- (101̄0) Ta₂NbC₃ surface (space group P3̄m1), 8.2 Å slab: MS1 electronic density of states near the Fermi level (within about 0.2 eV) 0.321 states/eV per atom
- V₃GaO₈ (space group P1), point defect P_{O} (site 6 of 8), 1 out of 24: r2SCAN ΔE_sub 6.11 eV
- Ti₃Cu₄Ge₂ (space group P6̄2m): MACE-MPA-0 (machine-learned potential) atomic volume 14.3 A^3/atom
- TiPt4S3Se7 (space group P3m1), I substituting for S (site 1 of 3), 1 in 9: rVV10 ΔE_sub 0.64 eV
- Fe3GaAl2 (space group P4/mmm): HISS net magnetic moment μ 0.89 μB per atom
- WMoS₄ (space group Pc), two-dimensional structure, 1 layer thick: HSE06+D3 calculated direct gap Eg,dir 2.353 eV, orientationally averaged effective hole mass (harmonic average) 0.434 m_0; vs expt.: bulk Mo0.5W0.5S2 (alloy, P63/mmc): smallest direct gap 1.86 eV (300 K, A exciton transition energy, exciton binding not added)
- Yb₂FeS₄ (space group I4₁/amd): r2SCAN electronic density of states near the Fermi level (within about 0.4 eV) 0.945 states/eV per atom, spin polarization near the Fermi level 15.41 %, highest spin magnetic moment among all atomic sites 3.684 μ_B
- Zr₃AlN, slab cut parallel to the (110) plane, approximately 10 Å thick, with In on the outermost Al sites: r2SCAN vacuum work function 3.43 eV
- MgZn₂Te₃ (space group C222₁): PBEsol atomic volume 29.7 A^3/atom
- Y₆Si₂SbTe₃ (space group P1̄), point defect Vac_{Te}⁰ (site 2 of 2), 36-atom cell, μi = μi(pure element): PET-OMat-S (machine-learned potential) E_form 3.72 eV
- La₂Au₄GaSi₃ (space group P4̄m2), point defect Pb_{Si} (4-fold site), 1 out of 12: PBEsol electronic density of states near the Fermi level (within about 0.4 eV) 0.362 states/eV per atom
- Ca₃Ag₄Al₇ (space group P1̄): r2SCAN+D3(BJ) electronic density of states near the Fermi level (within about 0.4 eV) 0.352 states/eV per atom
- SnGe11 (space group R3), neutral Ge vacancy (site 4 of 7), 48-atom cell: HSE06 electronic density of states near the Fermi level (within about 0.4 eV) 0.125 states/eV per atom
- (100) MgAg₂Cu surface (space group I4/mmm), 10.0 Å slab: TM electronic density of states near the Fermi level (within about 0.2 eV) 0.356 states/eV per atom
- ScRuIn, slab cut parallel to the (101̄0) plane, ~11 Å thick, indexed on the ordered crystal's axes, outermost In replaced by Si: HSE06 calculated bandgap energy 0.00 eV
- NbVO5 (space group P21/m): HSE06 lattice parameter a 4.078 angstrom, b 3.690 angstrom, c-axis length 12.20 angstrom, ∠(a, c) of the conventional cell 90.54 degrees
- trirutile Ta₂VO₆: GAM (remark: not the ground state) highest spin magnetic moment among all atomic sites 2.464 μ_B
- Ni₂SiO₄ spinel: PBEsol+U highest spin magnetic moment among all atomic sites 1.732 μ_B; vs expt.: Ni2SiO4 (Pnma): ordered moment 2.03 μB (for Ni, 2 K, neutron powder diffraction)
- Na3GaI4 (space group I4/mmm), (100) surface, 16.0 Å film: WC conduction band minimum below the vacuum level 2.43 eV
- Ti2N2S (space group Cmc21), (010) surface, 8.9 Å film: HSE06 conduction band minimum below the vacuum level 3.82 eV
- dreyerite (BiVO₄): PBEsol C44 35.39 GPa, Poisson's ratio (Hill) 0.362, aggregate compressional wave velocity VP 5.226 km/s, polycrystalline shear wave velocity 2.430 km/s, θD from the mean sound velocity 336.1 K
- CuGe₂As₃ (space group Imm2): HSE06 (remark: doubtful: it includes the strain energy of another functional's geometry) formation energy per atom -0.08 eV/atom
- (001) CoGa₂Al₆ surface (space group Immm), 12.5 Å slab: r2SCAN electronic density of states near the Fermi level (within about 0.2 eV) 0.379 states/eV per atom
- (110) BaYNO surface (space group Pca2₁), 10.9 Å slab: r2SCAN+rVV10 E_vac − E_VBM 2.14 eV
- RaPtBr₃Cl₃ (space group Cm): PET-MAD-S 1.6 (machine-learned potential) formation energy per atom -1.41 eV/atom
- (110) LaUAs₂ surface (space group P4/mmm), 11.8 Å slab: PBEsol surface energy γ 0.82 J/m2
- KCrS₂ (space group R3m), point defect Kᵢ⁰, supercell of 28 atoms: r2SCAN+rVV10 total magnetization of the cell 22 μ_B, highest spin magnetic moment among all atomic sites 3.134 μ_B
- AgHg₂GaTe₄ (space group I4̄2m), point defect Cu_{Hg}, 1 out of 8: r2SCAN ΔE_sub 0.42 eV
- Hf3TaMn4 (space group P4/mmm), (110) surface, 6.6 Å film: r2SCAN (remark: doubtful) surface energy γ 1.91 J/m2
- La₂BiTe (space group R3̄m), point defect Se_{Te}, 1 out of 7: r2SCAN lattice parameter a 4.641 angstrom, c-axis length 22.64 angstrom, mean distance between the dopant and its 6 nearest neighbours 3.180 angstrom, relative change in volume per atom -1.225 %
- YNi4InAl2 (space group C2/m): PBEsol atomic volume 15.3 A^3/atom
- Ti6In2O (space group Fm-3m), (111) surface, 14.3 Å film: r2SCAN surface energy γ 2.06 J/m2